formula	space group	system	theory	remark	result	lab value
RuPd2Ni3Si3	Amm2	-1.5% biaxial strain in the (001) plane	DFT-PBEsol	-	volume 12.1 Å³ per atom	-
HfTi2VN4	P2/m	-	AM05	doubtful	volume 9.7 Å³ per atom	-
PtIr3Sn4	R3	-	DFT-PBEsol	-	volume 17.8 Å³ per atom	-
GaAlN2	P3m1	-	HSE03	-	computed band gap 3.87 eV	-
HgZnS2	P3m1	-1.6% uniaxial strain along [0001]	Stillinger-Weber (force field)	-	lowest optical phonon at the zone centre (negative if imaginary) 80.92 cm⁻¹	-
spinel NiCo2S4	-	-	DFT-PBEsol	-	lattice constant a 9.197 Å; density 5.206 g/cm³; mean distance to the nearest neighbour 2.160 Å; shortest distance from Co to its first shell of neighbours 2.219 Å; longest distance from Co to its first shell of neighbours 2.219 Å	a = 9.392 Å (spinel)
Ta2O5	Pbam	-3% biaxial strain parallel to (001), zero out-of-plane strain	DFT-PBEsol	-	energy relative to the unstrained cell 8.934 meV/atom; mean in-plane stress, positive in tension -2.619 GPa	-
NiSi2	P-3m1	-	DFT-PBE	-	formation energy -0.13 eV per atom	NiSi2 (CaF2 type, Fm-3m): formation enthalpy = -20.7 kcal/mol
beta1-Cu3Al	Fm-3m	-	DFT-PBE	-	volume 12.6 Å³ per atom	-
AlB3As4	P-43m	under biaxial strain of -4.5% in the (001) plane	DFT (LDA)	doubtful: it includes the strain energy of another functional's geometry	energy relative to the unstrained cell 45.99 meV/atom	-
cubic GaAs	-	-	GFN1-xTB (tight binding)	-	Vickers hardness (empirical estimate) 4.503 GPa; longitudinal speed of sound in a polycrystal 4.374 km/s; transverse speed of sound in a polycrystal 2.445 km/s; elastic Debye temperature 280.6 K	Vickers hardness = 6.8 GPa (load 0.5 N, 295 K), longitudinal speed of sound = 5.24 km/s, transverse speed of sound = 3.35 km/s (300 K), Debye temperature = 344 K (0 K)
Mg3Sn2O7	Cmc2_1	-	MACE-MPA-0 (machine-learned potential)	-	formation energy -2.28 eV per atom	-
In5AlN6	P-4m2	-	PET-MAD-S 1.6 (machine-learned potential)	-	formation energy -0.33 eV per atom	-
K3YMn2O6	Pnnm	-	PBE+U	-	formation energy -2.15 eV per atom	-
Li2SrHfGe2	P-62m	-1.2% axial strain in the [11-20] direction	DFT-PBE	doubtful: the cell may not be fully relaxed	shortest distance from Li to its first shell of neighbours 2.628 Å	-
Sr2HfTiO6	Amm2	[001]–[100] shear strain: +3%	WC	-	mean electron effective mass 1.74 electron masses	-
MgCdZnO3	Cm	[010]–[001] shear strain: +4.5%	SevenNet-l3i5 (machine-learned potential)	without LO-TO splitting	highest zone-center phonon frequency 523 cm⁻¹	-
HfTi2VO8	Pmmm	+2% strain along the [001] axis, no transverse cell relaxation	DFT-PBEsol	-	spin polarisation near the Fermi level 93.76 %; largest spin moment on one atom 1.145 μB	-
CoNiSi4	P4/mmm	under biaxial strain of -4.5% in the (001) plane	DFT-PBEsol	-	strain normal to the (001) plane 6.050 %	-
rock salt ScN	-	under biaxial strain of +1.5% in the (001) plane	TPSS	-	energy relative to the unstrained cell 6.362 meV/atom; mean in-plane stress, positive in tension 6.381 GPa	-
TiSi3O8	P-6m2	P-6m2 chemical order, 50% hetero-pairs	MACE-MPA-0+D3(BJ) (machine-learned potential)	-	volume 18.8 Å³ per atom	-
Cu5Co3	P-6m2	on the lattice of Cu5Al3	DFT-PBE	-	net magnetic moment 0.65 μB per atom	-
Mg2Gd3Ni6	Im-3m	-	PBE+U	-	formation energy -0.30 eV per atom	-
SbVTe4	Pmn2_1	under biaxial strain of -2% in the (001) plane	PBE+D3(BJ)	-	longest distance from Te to its first shell of neighbours 3.271 Å	-
Ba2PbGeF12	C2/m	-4.5% axial strain in the [010] direction	PW91	-	volume 15.6 Å³ per atom	-
Ca2SnZrO6	Fm-3m	-	PET-MAD-S 1.6+D3(BJ) (machine-learned potential)	-	lowest optical phonon at the zone centre (negative if imaginary) -238.3 cm⁻¹	-
BaTiO3	I4/m	+2% biaxial strain parallel to (001), zero out-of-plane strain	AM05	-	computed band gap 2.83 eV	unstrained BaTiO3 (P4mm): band gap = 3.4 eV
ZrSSe	P6_3mc	-	PBE+D3(BJ)	-	volume 22.9 Å³ per atom	-
HfTiMo2N4	Pmm2	-	DFT-r2SCAN	-	volume 10.2 Å³ per atom	-
HfZrSe4	P2_1/m	-1% axial strain in the [100] direction	DFT-PBE	-	hole mass (harmonic mean over directions) 0.296 m_e; energy relative to the unstrained cell 0.583 meV/atom; uniaxial stress, positive in tension -0.733 GPa	-
Sb2S3	R-3m	-	optB88-vdW	-	computed band gap 0.22 eV	Sb2S3 (Pnma): band gap = 1.78 eV (direct)
HfNCl	R-3m	+1.5% biaxial strain parallel to (0001), zero out-of-plane strain	optB88-vdW	-	energy relative to the unstrained cell 6.257 meV/atom; mean in-plane stress, positive in tension 3.727 GPa	-